First-principles data

GaAlF<sub>6</sub> [#74] was studied in r2SCAN meta-GGA, where its crystal density equals 2.94 g cm⁻³, its formation energy with respect to competing phases equals 20 meV per atom and its cohesive energy per atom equals 4.83 eV/atom.
Ca3SnH2 [Cmcm] was studied in an independent-particle absorption spectrum (r2SCAN, shifted to G0W0's gap), where its polarization anisotropy of the absorption onset equals 0.11 eV, its theoretical maximum solar cell efficiency for a film 500 nm thick equals 15.4 %, its abs. coeff. (1064 nm) equals 0.01 per μm, its 1064 nm birefringence equals 0.307, its real refractive index (1064 nm) equals 3.52 and its theoretical energy of the absorption threshold above the fundamental gap equals 0.66 eV.
Within r2SCAN+rVV10, Ir2PtBe4 [I4/mmm] is found to have an ω<sub>p</sub> (maximum over directions) of 7.28 eV and a largest minus smallest principal plasma frequency of 4.16 eV.
CaTiOF4 [Cc] was studied in at 0 K, PBEsol, where its maximum r<sub>ij</sub>^S equals 32.06 pm/V, its maximum clamped electro-optic figure of merit n³r equals 196.1 pm/V and its maximum ratio of clamped n³r to the dielectric constant in the field direction equals 16.38 pm/V.
Bi<sub>3</sub>SI<sub>7</sub> [#156] was studied in r2SCAN+D4, where its magnetic moment per atom equals 0.00 μB/atom.
PaPt<sub>2</sub> [#139] was studied in r2SCAN meta-GGA, where its theoretical energy band gap equals 0.00 eV.
ZrI<sub>2</sub> [#194] (temperature: 300) was studied in Boltzmann equation in PET-MAD, on a structure that the potential relaxed and DFT didn't, where its direction-averaged lattice thermal conductivity at 300 K from the phonon BTE with a machine-learning interatomic potential equals 8.28 W m-1 K-1, its largest eigenvalue of the κ<sub>l</sub> tensor at 300 K (MLIP + BTE) equals 12.13 W m-1 K-1, its smallest eigenvalue of κ<sub>lat</sub> (ML potential, phonon BTE, T = 300 K) equals 0.58 W m-1 K-1, its ratio of maximum to minimum directional lattice thermal conductivity at 300 K from the Boltzmann transport equation with a machine learning interatomic potential equals 20.74, its directionally averaged lattice thermal conductivity κ<sub>L</sub> of the isotopically pure crystal at 300 K from the phonon BTE with an ML potential equals 8.33 W m-1 K-1 and its MLIP-BTE average phonon linewidth normalized by frequency at 300 K equals 0.8 %.
CaZrH<sub>4</sub> [#123] was studied in r2SCAN meta-GGA, where its crystal density equals 3.53 g cm⁻³, its cohesive energy per atom equals 3.46 eV/atom and its Fermi-level density of states equals 0.256 per eV per atom.
Within r2SCAN meta-GGA, NaMgHfH5 [R3m] is found to have a crystal density of 4.74 g cm⁻³, a formation energy with respect to competing phases of 71 meV per atom, a cohesive energy per atom of 2.92 eV/atom and a Fermi-level density of states of 0.09 per eV per atom.
Within r2SCAN meta-GGA, CaYbNi<sub>2</sub>H<sub>4</sub> [#123] is found to have a formation energy from the elements of -0.45 eV/atom.
Within r2SCAN+rVV10, Re<sub>3</sub>SnAs<sub>6</sub> [#139] is found to have a magnetic moment per atom of 0.00 μB/atom.
Experimentally, NdBO3 (Pnma) has a volume of 11.73 Å³/atom (diffraction). Within r2SCAN meta-GGA, aragonite-type NdBO<sub>3</sub> is found to have a volume of 11.8 Å³ per atom.
Within rev-vdW-DF2, PbSn<sub>3</sub>Se<sub>2</sub>S<sub>2</sub> [#6] is found to have a crystal density of 6.18 g cm⁻³ and a formation energy with respect to competing phases of 21 meV per atom.
LiSr4B3N6 [Im-3m] was studied in r2SCAN+rVV10, where its m<sub>h</sub>* along the heaviest direction equals 0.89 m_e, its separation ΔE between the top valence band and the next lower band at the hole band edge equals 0.00 eV, its smallest splitting between the lowest and next conduction bands near the conduction band minimum equals 0.84 eV, its closest approach in energy of the top valence band to the next lower band around the VBM equals 0.00 eV, its abs(E<sub>c</sub>↑ − E<sub>c</sub>↓) equals 0.00 eV and its magnitude of the exchange splitting of the valence band edge equals 0.00 eV.
Ca<sub>4</sub>Cd<sub>3</sub> [#139] was studied in r2SCAN meta-GGA, where its volume equals 30.0 Å³ per atom.
Within r2SCAN+D4, rhombohedral CuI [R-3m] is found to have a magnetic moment per atom of 0.00 μB/atom.
As measured, BaTiO3 (R3m) has a highest zone-centre phonon of 522 cm⁻¹ (single crystal, Raman scattering). Within GGA-PBEsol, rhombohedral BaTiO<sub>3</sub> (remark: without LO-TO splitting) is found to have a top zone-centre optical mode of 517 cm^-1.
LiTiON [#59] was studied in r2SCAN meta-GGA, where its smallest splitting between the lowest and next conduction bands near the conduction band minimum equals 2.21 eV, its closest approach in energy of the top valence band to the next lower band around the VBM equals 0.95 eV and its average effective mass of the heavier carrier equals 0.39 m_e.
Within r2SCAN meta-GGA, Ra2IBrF2 [P21/m] is found to have a formation energy from the elements of -3.24 eV/atom.
PbSnOF<sub>2</sub> [#12] was studied in r2SCAN+rVV10, where its magnetic moment per atom equals 0.00 μB/atom.
Within HSE06 hybrid DFT, TlYS<sub>2</sub> [#166] is found to have a theoretical smallest valence-to-conduction band separation at the same k-point of 3.27 eV.
Within r2SCAN+rVV10, LuYTe<sub>6</sub> [#38] is found to have a hyperbolic bandwidth of 1.96 eV, a chroma √(a*² + b*²) of 26, a lightness L* of 75, a redness (a*) of 13, a color coordinate b* of 22 and a minimum plasma energy over polarizations of 0.62 eV.
TiP-type ZrP was studied in anisotropic Eliashberg theory in PBEsol, where its T<sub>c</sub> (aniso. Eliashberg) equals 0.0 K.
Within r2SCAN meta-GGA, a (105) slab of PrNi<sub>2</sub>Si<sub>2</sub> [#139] (ISPIN = 1) is found to have a workfunction of 3.63 eV.
LiSrSb [#62] (start: r²SCAN) was studied in G0W0@r2SCAN, where its minimum over k of E<sub>c</sub>(k) − E<sub>v</sub>(k) in r2SCAN-based G0W0 equals 1.59 eV and its E<sub>g</sub>,dir − E<sub>g</sub> (G0W0 on r2SCAN) equals 0.00 eV.
Co<sub>3</sub>Cu<sub>2</sub>Be<sub>2</sub>Al<sub>2</sub> [#107] was studied in r2SCAN meta-GGA, where its crystal density equals 6.69 g cm⁻³, its cohesive energy per atom equals 4.35 eV/atom and its Fermi-level density of states equals 0.269 per eV per atom.
Within r2SCAN+rVV10, NaAc<sub>2</sub>Cu<sub>3</sub>O<sub>6</sub> [#12] is found to have a transparency bandwidth above the lowest plasmon energy of 0.35 eV, a hyperbolic bandwidth of 1.46 eV, a chroma √(a*² + b*²) of 18, a lightness L* of 39, a redness (a*) of 10 and a color coordinate b* of -14.
RaPd<sub>2</sub>As [#129] was studied in r2SCAN meta-GGA, where its volume equals 25.4 Å³ per atom.
BaBi [P63/mmc] was studied in GGA-PBE, where its frequency of the lowest-lying optic mode at the zone centre equals -71 cm^-1 and its ω<sub>max</sub>(Γ) without LO-TO splitting equals 91 cm^-1.
Within r2SCAN+rVV10, for the best-conducting or the mean polarisation, KTaNbO<sub>5</sub> [#38] is found to have a lowest plasmon excitation energy (polarization-averaged or polarized along the best-conducting direction) of 2.10 eV.
Ti<sub>2</sub>Al<sub>6</sub>SiC [#166] was studied in r2SCAN meta-GGA, where its volume equals 15.2 Å³ per atom.
As measured, KAlO2 (Pbca) has a volume of 14.35 Å³/atom (diffraction). Within r2SCAN+rVV10, KAlO<sub>2</sub> [#46] is found to have a volume of 14.2 Å³ per atom.